{"formula": "TiSi2O6", "sg": "C222", "case": "+1.5% biaxial strain in the (001) plane", "xc": "DFT-r2SCAN", "E_strain [meV atom⁻¹]": 2.234, "mean in-plane stress (negative in compression) [GPa]": 1.692}
{"formula": "SnInAg6", "sg": "No. 25", "xc": "DFT-PBE", "enthalpy of formation [eV/atom]": 0.06}
{"formula": "Nb3YC3", "sg": "No. 187", "xc": "PET-OMAD-S (machine-learned potential)", "remark": "doubtful: it relaxed to a cell whose proportions differ from the given one's by over 8%; without LO-TO splitting", "ω_max(Γ) [cm-1]": 631}
{"formula": "GaCuSi", "sg": "No. 215", "xc": "PET-OMat-S (machine-learned potential)", "Voigt–Reuss–Hill shear modulus [GPa]": 8.02, "Hill-averaged Young's modulus [GPa]": 23.33, "highest zone-center phonon frequency of the computed cell [cm-1]": 302.2, "relative energy E_rel (reference: F-43m ordering) [meV atom⁻¹]": -7.810}
{"formula": "W2O3Te3", "sg": "No. 65", "xc": "DFT-PBEsol", "V/N [A^3/atom]": 23.1}
{"formula": "W3Sb7", "sg": "No. 229", "xc": "WC", "near-Fermi-level density of states (DOS, window half-width ≈ 0.4 eV) [states/eV per atom]": 0.808}
{"formula": "ordered MoS0.5Se1.5", "sg": "No. 164", "case": "+0.8% biaxial strain in the (0001) plane", "xc": "HSE06@PBE", "calculated energy gap [eV]": 0.87}
{"formula": "Al3As2Sb", "sg": "No. 156", "case": "-4.5% biaxial strain in the (11-20) plane", "xc": "PET-OMat-S+D3(BJ) (machine-learned potential)", "remark": "without LO-TO splitting", "ω_max(Γ) [cm-1]": 396}
{"formula": "ordered In0.5Ga0.5S", "sg": "No. 123", "xc": "PW91", "lowest q = 0 optical phonon frequency ν_opt (minus sign if imaginary) [cm-1]": 54.12}
{"formula": "TaAlN2O", "sg": "No. 12", "xc": "DFT-PBEsol", "shortest center-to-vertex distance in the O coordination polyhedron [Å]": 1.968, "maximum distance from O to its first-shell neighbors [Å]": 1.968}
{"formula": "ordered HfSe1.5S0.5", "case": "2D sheet", "xc": "revTPSS", "E_vac − E_CBM [eV]": 5.07}
{"formula": "LiMg2", "sg": "P63/mmc", "case": "+2% uniaxial strain along [0001]", "xc": "DFT-PBE", "lattice parameter along the a axis [Å]": 3.147, "c [Å]": 15.43, "calculated density [g/cc]": 1.394, "average nearest-neighbor distance [Å]": 3.109, "shortest center-to-vertex distance in the Li coordination polyhedron [Å]": 3.109, "maximum distance from Li to its first-shell neighbors [Å]": 3.147}
{"formula": "Ru3WO8", "sg": "No. 10", "xc": "PET-MAD-S 1.6 (machine-learned potential)", "V/N [A^3/atom]": 10.7}
{"formula": "PdFe2Ti", "sg": "No. 99", "xc": "DFT-PBE", "calculated density [g/cc]": 8.068, "average nearest-neighbor distance [Å]": 2.567, "lattice parameter along the a axis [Å]": 3.063, "c [Å]": 5.835, "avg. NN distance at the Fe site (12 neighbors) [Å]": 2.703}
{"formula": "ReSSe", "case": "2D sheet", "xc": "DFT-PBE", "spin polarisation in the vicinity of the Fermi level [%]": 21.54}
{"formula": "simple cubic tin", "experiment": "Sn (I41/amd): volume 27.05 Å³/atom (diffraction)", "xc": "DFT (LDA)", "V/N [A^3/atom]": 27.0}
{"formula": "Al2Ga2Sc3LuO12", "sg": "No. 146", "case": "-1.2% uniaxial strain along [0001]", "xc": "SevenNet-0 (machine-learned potential)", "lowest q = 0 optical phonon frequency ν_opt (minus sign if imaginary) [cm-1]": 114.8}
{"formula": "TaBiBa2O6", "sg": "No. 148", "xc": "DFT-PBE", "V/N [A^3/atom]": 16.3}
{"formula": "Cr2Mo2CN3", "sg": "No. 187", "case": "P-6m2 order with 20% unlike pairs", "xc": "DFT (LDA)", "near-Fermi-level density of states (DOS, window half-width ≈ 0.4 eV) [states/eV per atom]": 0.523}
{"formula": "VGaAg2Te4", "sg": "No. 82", "case": "+3% uniaxial strain along [001], other dimensions held", "xc": "SevenNet-0 (machine-learned potential)", "E_strain [meV atom⁻¹]": 4.106, "applied uniaxial stress (σ > 0 for tension) [GPa]": 1.390}
{"formula": "NbTa2Ge6", "sg": "No. 21", "xc": "rSCAN", "V/N [A^3/atom]": 16.1}
{"formula": "WO3", "sg": "Cmcm", "case": "+4.5% shear strain between [001] and [100]", "xc": "DFT-r2SCAN", "lowest q = 0 optical phonon frequency ν_opt (minus sign if imaginary) [cm-1]": 71.59}
{"formula": "ZnWO3", "sg": "R-3c", "xc": "DFT-PBE", "enthalpy of formation [eV/atom]": -1.49}
{"formula": "Li2CoCuO4", "sg": "I-4m2", "xc": "PET-OMat-S (machine-learned potential)", "lowest q = 0 optical phonon frequency ν_opt (minus sign if imaginary) [cm-1]": 172.0}